Crystal & Space group & System & Functional & Remark & Result & experimental value \\
\hline
Sr$_3$MnN$_3$ (strontium manganese nitride) & Cmcm & neutral interstitial N, 28-atom cell, chemical potentials of the pure elements & r²SCAN+rVV10 & doubtful: it includes the strain energy of another functional's geometry & E$_{form}$ 0.26 eV & - \\
Sc$_5$SbTe$_4$ & I4/m & Te-site Br, 1 in every 12 substituted & r²SCAN+SOC & - & DOS near E$_F$ (about ±0.4 eV) 0.734 states/eV per atom & - \\
Au$_4$AlP$_{10}$ (gold aluminum phosphide) & R3m & neutral P vacancy (site 3 of 4), cell size N$_{atoms}$ = 30 & r2SCAN meta-GGA & - & DOS near E$_F$ (about ±0.4 eV) 0.191 states/eV per atom & - \\
In$_5$GaP$_4$Sb$_2$ & Pm & In-site Pb (site 1 of 5), 1 in every 10 substituted & GGA-PBEsol & - & energy of substitution 1.23 eV & - \\
MnRhCoGe & F-43m & - & r2SCAN meta-GGA & - & a-axis lattice constant 5.894 Å & a = 5.89 Å (LiMgPdSn-type (Y-type) cubic Heusler, 300 K, powder XRD) \\
intermetallic CaZn$_2$GaAl & Imm2 & - & GGA-PBEsol & - & ΔH$_f$ -0.34 eV per atom & - \\
intermetallic TiTaNb & I4mm & - & PET-OMAD-S (machine-learned potential) & - & lowest q = 0 optical phonon frequency ν$_{opt}$ (minus sign if imaginary) 148.1 cm-1 & - \\
In$_3$Al$_5$P$_6$As$_2$ & Pm & In-site Hg (site 2 of 3), 1 in every 6 substituted & GGA-PBEsol & - & energy of substitution 1.38 eV & - \\
intermetallic Ta$_3$NbMn$_2$(101) surface & P4/mmm & film thickness 11.7 Å & DFT-LDA & - & work function Φ 3.72 eV & - \\
intermetallic NaBaHgBi & F-43m & - & HISS+SOC & - & calculated minimum direct band gap 0.809 eV & - \\
Y5Ir4Ni & P4/mmm & - & GGA-PBEsol & - & K$_0$ 129 GPa & - \\
Cs$_2$TlMnCl$_6$ (cesium thallium manganese chloride) & Fm-3m & - & DFT-LDA & doubtful: it includes the strain energy of another functional's geometry & ΔH$_f$ -1.67 eV per atom & - \\
RuPdAs (ruthenium palladium arsenide) & F-43m & (110) surface plane, film thickness 10.1 Å & GGA-PBEsol & - & surface energy γ 1.62 J/m² & - \\
CeRu₂P₂ & I4/mmm, tetragonal & (100) face, 6.0 Å film & r²SCAN+SOC & doubtful: it includes the strain energy of another functional's geometry & surface energy γ 1.85 J/m² & - \\
Ti$_6$CO$_2$ & P-31m & O-site N, 1 in every 6 substituted & r2SCAN meta-GGA & - & energy of substitution 1.76 eV & - \\
intermetallic Sr$_4$Zn & I4/mmm & Zn-site Li, 1 in every 5 substituted & r2SCAN meta-GGA & - & DOS near E$_F$ (about ±0.4 eV) 1.063 states/eV per atom & - \\
intermetallic FeCu$_8$(001) surface & I4/mmm & film thickness 5.3 Å & HSE06 hybrid DFT & not the ground state & net spin moment 0.36 μB per atom & - \\
Sr4HgPb2 & R-3m & (10-11) surface, 9.6 Å film & r²SCAN+rVV10 & - & calculated electronic band gap 0.00 eV & - \\
SrMgCu2Si2 & C2/m & - & GGA-PBEsol & - & atomic volume 17.8 Å³ per atom & - \\
TiNbSi4 & C2/m & (100) surface, 6.8 Å film & HSE12s & - & calculated electronic band gap 0.00 eV & - \\
FePdP & P4/nmm & (100) surface, 9.0 Å film & DFT-LDA & - & DOS near E$_F$ (about ±0.2 eV) 0.936 states/eV per atom; spin polarization ratio near the Fermi energy -40.34 %; largest on-site spin moment 1.922 μB & - \\
Pt$_6$Ni$_5$Si (platinum nickel silicide) & C2/m & Ni-site Ag (site 3 of 3), 1 in every 15 substituted & PET-OMat-S (machine-learned potential) & - & energy of substitution 1.02 eV & - \\
intermetallic Zr$_6$PtIn & Pm-3 & neutral In vacancy, cell size N$_{atoms}$ = 32 & r2SCAN meta-GGA & - & DOS near E$_F$ (about ±0.4 eV) 1.050 states/eV per atom & - \\
SmCu₂In & Fm3̄m, cubic & (110) face, 4.7 Å film & BEEF-vdW & not the ground state & calculated electronic band gap 0.00 eV & - \\
intermetallic Y$_4$AgIn & P4/mmm & - & r2SCAN meta-GGA & - & ΔH$_f$ -0.31 eV per atom & - \\
Ni$_3$InSnS$_2$ (nickel indium tin sulfide) & R-3m & - & OFR2 & - & DOS near E$_F$ (about ±0.4 eV) 0.473 states/eV per atom & - \\
Zr2MoGe2 & P4/mbm & - & GGA-PBEsol & - & atomic volume 17.4 Å³ per atom & - \\
ZrNbCN & P3m1 & Zr-site Hf (site 3 of 3), 1 in every 12 substituted & HSE06 hybrid DFT & - & energy of substitution 0.03 eV & - \\
intermetallic ScPtCu(100) surface & I4mm & film thickness 8.4 Å & MVS & - & work function Φ 3.66 eV & - \\
intermetallic La$_4$MgIn$_3$ & R-3m & - & mBEEF & - & calculated electronic band gap 0.00 eV & - \\
intermetallic Nb$_2$CoPt & P4/mmm & neutral Co vacancy, cell size N$_{atoms}$ = 32 & TM & - & DOS near E$_F$ (about ±0.4 eV) 0.844 states/eV per atom; spin polarization ratio near the Fermi energy -0.34 %; total spin moment per cell 1.678 μB; largest on-site spin moment 1.043 μB & - \\
intermetallic Au$_3$GaAl$_2$ & P2$_1$/m & neutral interstitial Al, cell size N$_{atoms}$ = 24 & r2SCAN meta-GGA & - & maximum host-atom displacement Δr$_{max}$ 0.485 Å & - \\